MgCu12Y2O16 (space group Fm-3)
functional: r2SCAN+U
bulk modulus: 166 GPa

W2ScC3 (space group P6_3/mmc)
functional: r2SCAN
bulk modulus: 307 GPa

Sc6N5 (space group C2/m)
functional: r2SCAN
bulk modulus: 175 GPa

NdLiO2 (space group P2_1/c)
functional: r2SCAN+rVV10
bulk modulus: 117 GPa

ordered InAs0.75P0.25 (space group Pmm2)
functional: r2SCAN+rVV10
bulk modulus: 63 GPa

GaIrZrMg (space group P-3)
functional: r2SCAN
bulk modulus: 110 GPa

YTcB2 (space group Pnma)
functional: r2SCAN
bulk modulus: 192 GPa

RhO2 (space group I4/m)
functional: PBEsol
bulk modulus: 137 GPa

InBiLi2S4 (space group P2/c)
functional: r2SCAN
bulk modulus: 52 GPa

SnIn3ZnN5 (space group P2_1)
functional: r2SCAN+rVV10
bulk modulus: 147 GPa

Dy6TeO12 (space group P2_1/c)
functional: r2SCAN
bulk modulus: 156 GPa

LiSb2Se4 (space group Fd-3m)
functional: r2SCAN+rVV10
bulk modulus: 40 GPa

Bi2Ca2O5 (space group P-1)
functional: r2SCAN
bulk modulus: 48 GPa

Sc3B3N (space group C2/m)
functional: PBEsol
bulk modulus: 175 GPa

Nb3IrGa2O12 (space group P2_1/c)
functional: r2SCAN
bulk modulus: 229 GPa

Pt2ZrHfGe2 (space group P-4m2)
functional: r2SCAN
bulk modulus: 160 GPa

ZrOS (space group P2_13)
functional: r2SCAN+rVV10
bulk modulus: 147 GPa

MnCu2Ge (space group I4/mmm)
functional: r2SCAN
bulk modulus: 116 GPa

CuYbO2 (space group R-3m)
functional: r2SCAN+U
bulk modulus: 129 GPa

PtPdF6 (space group R-3)
functional: r2SCAN
bulk modulus: 43 GPa

Be5Ni3Co (space group I4mm)
functional: r2SCAN
bulk modulus: 193 GPa

β-Bi2O3
functional: PBEsol
bulk modulus: 29 GPa
experimental value: bulk modulus = 38 GPa (powder, synchrotron X-ray diffraction in a diamond anvil cell)

PtSiS (space group P2_13)
functional: r2SCAN+D4
bulk modulus: 163 GPa

CdCaCs2F6 (space group Fm-3m)
functional: r2SCAN
bulk modulus: 60 GPa

TcMo4SiB2 (space group Fmm2)
functional: r2SCAN
bulk modulus: 286 GPa

Y3CaTe3I2 (space group P3m1)
functional: r2SCAN+rVV10
bulk modulus: 31 GPa

MoNbCN (space group Pmm2)
functional: r2SCAN
bulk modulus: 345 GPa

Pr3SrTe4 (space group Pm-3m)
functional: r2SCAN
bulk modulus: 54 GPa

ordered Ge0.125Si0.875C (space group P-3m1)
functional: r2SCAN
bulk modulus: 219 GPa

PdSr4H3O3 (space group I4mm)
functional: r2SCAN+rVV10
bulk modulus: 78 GPa

ZrYONS (space group P-3m1)
functional: r2SCAN
bulk modulus: 145 GPa

Ti2Co2SnTe (space group P-4m2)
functional: r2SCAN+rVV10
bulk modulus: 153 GPa